First-principles data

K<sub>2</sub>LaTlI<sub>6</sub> (space group R3), using the K<sub>2</sub>YTlI<sub>6</sub> cell parameters; HISS; calculated VBM–CBM gap 4.14 eV
AuScO<sub>2</sub> (space group R-3m); M06-2X; calculated VBM–CBM gap 6.18 eV
HfSn<sub>2</sub>S<sub>4</sub>Se<sub>2</sub> (space group Cm), +2.4% (001) biaxial strain; LDA; calculated VBM–CBM gap 0.15 eV
BaSrHf₃Se₈ (space group Cm); DD-r²SCANH; calculated VBM–CBM gap 2.49 eV
CdZn<sub>2</sub>SSe<sub>2</sub> (space group Imm2), using the MgZn<sub>2</sub>SSe<sub>2</sub> cell parameters; PBE0; calculated VBM–CBM gap 2.90 eV
MgInAlTe<sub>4</sub> (space group I-4); HSE06; calculated VBM–CBM gap 2.35 eV
Ca<sub>2</sub>Ti<sub>2</sub>SnSiO<sub>10</sub> (space group C2); B3PW91; calculated VBM–CBM gap 4.60 eV
TiCuZnGa (space group Pmmm), using the TiAuZnGa cell parameters; HSE06; calculated VBM–CBM gap 0.00 eV
Mg<sub>6</sub>SO<sub>3</sub>Se<sub>2</sub> (space group P1); B3PW91; calculated VBM–CBM gap 3.13 eV
Ta2NbCN2 (space group Pm); HISS+SOC; calculated VBM–CBM gap 0.00 eV
RbTaSI<sub>4</sub> (space group C2), using the RbTaSBr<sub>4</sub> cell parameters; DD-r²SCANH; calculated VBM–CBM gap 1.84 eV
Y<sub>4</sub>CNS<sub>2</sub> (space group P2/m); HISS; calculated VBM–CBM gap 0.00 eV
SnO<sub>2</sub> (space group C2/m); HSE06; calculated VBM–CBM gap 3.51 eV [experiment: SnO2 (rutile, P42/mnm): band gap = 3.5 eV]
Hf2N2Se (space group C2/m); evGW0@PBEsol; calculated VBM–CBM gap 1.33 eV
Sr<sub>2</sub>GeSe<sub>4</sub> (space group P2<sub>1</sub>/m); r²SCANh; calculated VBM–CBM gap 2.38 eV [experiment: Sr2GeSe4 (Ama2): band gap = 2.0 eV (optical)]
Mg<sub>2</sub>GeO<sub>4</sub> (space group Imma); sX-LDA; calculated VBM–CBM gap 4.71 eV [experiment: Mg2GeO4 (spinel, Fd-3m): optical gap = 5.1 eV (film, spectroscopic ellipsometry)]
Al5BN6 (space group P31m), +1% uniaxial strain along [0001]; HSE06; calculated VBM–CBM gap 5.99 eV
MgCdZnTeSe<sub>2</sub> (space group C2); HSE06; calculated VBM–CBM gap 2.10 eV
stannite Cu2ZnSiTe4 (space group I-42m); HSE06; calculated VBM–CBM gap 1.11 eV [experiment: band gap = 1.47 eV (stannite, 300 K, direct)]
Au<sub>3</sub>Pd (space group Pmm2); PBEsol; calculated VBM–CBM gap 0.00 eV
HfIrCu (space group Cmcm); rev-vdW-DF2; calculated VBM–CBM gap 0.00 eV
Cs<sub>2</sub>Na<sub>2</sub>OI<sub>2</sub> (space group I4/mmm); HSE06; calculated VBM–CBM gap 2.81 eV
AgCuZnSiTe<sub>4</sub> (space group I-4); HSE06; calculated VBM–CBM gap 1.45 eV
YSc<sub>6</sub>AlN<sub>8</sub> (space group Cmmm); HSE06; calculated VBM–CBM gap 1.11 eV
B2 ScZn (space group Pm-3m); HISS; calculated VBM–CBM gap 0.00 eV
K<sub>3</sub>Ag<sub>3</sub>BiP (space group R3m); DD-r²SCANH; calculated VBM–CBM gap 2.03 eV
Mg4CdS5 (space group R3m); TM; calculated VBM–CBM gap 2.44 eV
Ru<sub>5</sub>TiSi<sub>4</sub> (space group P4/mmm); r²SCAN; calculated VBM–CBM gap 0.00 eV
Ge<sub>5</sub>S<sub>4</sub>Se (space group I4/mmm); HSE06; calculated VBM–CBM gap 0.23 eV
Sc<sub>2</sub>InGaO<sub>6</sub> (space group P-3m1), under uniaxial strain of -2% in the [0001] direction; LDA; calculated VBM–CBM gap 2.05 eV
wurtsalt ZnZrN<sub>2</sub>; HSE06; calculated VBM–CBM gap 3.17 eV
Rb2SeI4 (space group I4/mmm), on the lattice of K2SeI4; HSE06; calculated VBM–CBM gap 2.46 eV